First-principles data

Within DFT (PBE), Sn2S3Te in Ima2 is found to have a calculated energy of the lowest unoccupied state relative to the highest occupied state of 0.000 eV. The (11-20) surface of CdZnSSe in P3m1 (6.1 Å film) was studied in DFT (PBEsol), where its mean nearest-neighbour (NN) spacing equals 2.356 Å, its height difference between the highest and lowest nuclei in the film equals 4.352 Å and its minimum nearest-neighbour distance equals 2.241 Å. Within DFT (PBEsol), Rb₂SbCl₆(111) in Fm-3m, no. 225 (17.5 Å film) is found to have a surface energy γ of 0.06 J m-2. As at the Ge position (site 4 of 4) in Si₃Ge₂Sn in P3m1, no. 156 (1 in 12) was studied in DFT (PBEsol), where its lattice parameter a equals 4.041 Å, its length of lattice vector c equals 19.71 Å, its average nearest-neighbor distance at the 4-coordinate dopant site equals 2.540 Å and its relative change in volume per atom equals 0.353 %. Within DFT (PBEsol), Al₂GaInAs₂Sb₂ in Fmm2, no. 42 (remark: doubtful: the gap is so narrow that the bands may be inverted) is found to have a m_h* (harmonic average over directions) of 0.080 mₑ. Within DFT (r2SCAN), Fe₂MoB₄(001) in Immm, no. 71 (18.8 Å film) (remark: doubtful: it includes the strain energy of another functional's geometry) is found to have a surface energy γ of 2.07 J m-2. Zn₃S₂Se(11-20) in P3m1, no. 156 (7.7 Å film) was studied in DFT (LDA), where its valence band maximum below the vacuum level equals 6.12 eV. A neutral missing Al atom (site 2 of 2) in SnAl₂Cd₃O₈ in Cm, no. 8 (28-atom cell, from the pure elements) was studied in MACE-MPA-0 (machine-learned potential), where its energy of formation equals 10.47 eV. Within SevenNet-l3i5 (machine-learned potential), InCr₂(110) in I4/mmm, no. 139 (8.5 Å film) is found to have a surface energy γ of 1.60 J m-2. Within GFN1-xTB (tight binding), gamma-cuprous bromide is found to have a highest Gamma-point phonon wavenumber of the calculated cell of 178.9 1/cm. The (0001) surface of ilmenite-type ZnTiO3 in R-3 (9.2 Å film) was studied in DFT (PBEsol), where its surface energy γ equals 0.64 J m-2. The (110) surface of Na2BrF in P4/mmm (11.2 Å film) was studied in HSE06@PBE, where its calculated electronic band gap equals 6.08 eV. Within DFT (PBEsol), a neutral N-on-C antisite (site 1 of 2) in Zr4C3N in R-3m (32-atom cell) is found to have a near-Fermi-level density of states (DOS, window half-width ≈ 0.4 eV) of 0.203 states/eV per atom. Within DFT (PBE), IrMn₃ in P6₃/mmc, no. 194 is found to have a near-Fermi-level density of states (DOS, window half-width ≈ 0.2 eV) of 1.079 states/eV per atom. The (11-20) surface of ilmenite sodium bismuthate(V) (8.4 Å film) was studied in DFT (r2SCAN), where its conduction band minimum below the vacuum level equals 5.84 eV. Within DFT (PBE), Ta at the Hf position in hafnium disilicide in Fddd, no. 70 (1 in 12) is found to have a substitution energy of 0.12 eV. Nb₂CN(100) in Imm2, no. 44 (7.5 Å film) was studied in DFT (r2SCAN) (remark: doubtful: it includes the strain energy of another functional's geometry), where its surface energy γ equals 2.86 J m-2. Al₃GaPAs₃ in Pm, no. 6 was studied in DFT (PBEsol), where its volume equals 22.2 Å³/atom. Fe at the Co position in NiPt₂Co in Cmmm, no. 65 (25% Fe) was studied in LDA (VWN), where its near-Fermi-level density of states (DOS, window half-width ≈ 0.4 eV) equals 1.308 states/eV per atom, its degree of spin polarisation around E_F equals -36.40 %, its M_tot per cell equals 13.88 μ_B and its largest local spin magnetic moment μ_spin equals 2.930 μ_B. carbon(111) in Fd-3m, no. 227 (6.2 Å film, hydrogen-capped) was studied in PET-OMAD-S (machine-learned potential), where its surface energy referenced to the bulk and molecular H₂ equals -0.901 J m-2. WTa₄C₅(010) in Immm, no. 71 (4.4 Å film) was studied in DFT (PBE) (remark: doubtful: it includes the strain energy of another functional's geometry), where its surface energy γ equals 1.65 J m-2. Within DFT (PBE), a 2D form of Ga₆Te₅Se (remark: doubtful) is found to have a conduction band minimum below the vacuum level of 3.80 eV. Within DFT (LDA), a 2D form of WSSe in P-3m1, no. 164 (2 layers) (remark: doubtful) is found to have a conduction-band effective mass of 0.59 mₑ. Within DFT (LDA), yttria(0001) in R-3c, no. 167 (10.1 Å film) (remark: doubtful: it includes the strain energy of another functional's geometry) is found to have a surface energy γ of 1.70 J m-2. Experiment gives Y2O3 (cubic, Ia-3) a mean surface energy of 1.66 J/m² (surface enthalpy). AlInO3 in R3c was studied in DFT (LDA), where its volume equals 10.0 Å³/atom. Within DFT (PBEsol), chalcopyrite copper aluminum telluride(110) (6.4 Å film) is found to have a valence band maximum below the vacuum level of 5.11 eV. Sn₂Cu₂AuPd(100) in I4mm, no. 107 (8.0 Å film) was studied in PET-OMAD-S (machine-learned potential), where its surface energy γ equals 1.04 J m-2. Within hybrid DFT (HSE06), a 2D form of InAgCl₄ in C2/m, no. 12 (1 layer) is found to have a valence band maximum below the vacuum level of 7.63 eV. V substituting for Mo (site 2 of 2) in TiMoN2 in P3m1 (1 in 8) was studied in DFT (r2SCAN), where its substitution energy equals -1.20 eV. Within SCAN, V₃WO₈ in Pmm2, no. 25 is found to have a near-Fermi-level density of states (DOS, window half-width ≈ 0.4 eV) of 0.283 states/eV per atom, a degree of spin polarisation around E_F of 59.25 % and a largest local spin magnetic moment μ_spin of 1.547 μ_B. Within GFN1-xTB (tight binding), Bi substituting for Ti in TiMoS3Se in P3m1 (1 in 4) (remark: doubtful: it relaxed to a cell whose proportions differ from the given one's by over 8%) is found to have a near-Fermi-level density of states (DOS, window half-width ≈ 0.4 eV) of 0.487 states/eV per atom. The (10-10) surface of wurtzite GaN in P63mc (5.5 Å film) was studied in DFT (r2SCAN), where its conduction band minimum below the vacuum level equals 3.61 eV. Measurements on it find an electron affinity of 4.06 eV ((10-10) face, scanning tunnelling spectroscopy in vacuum).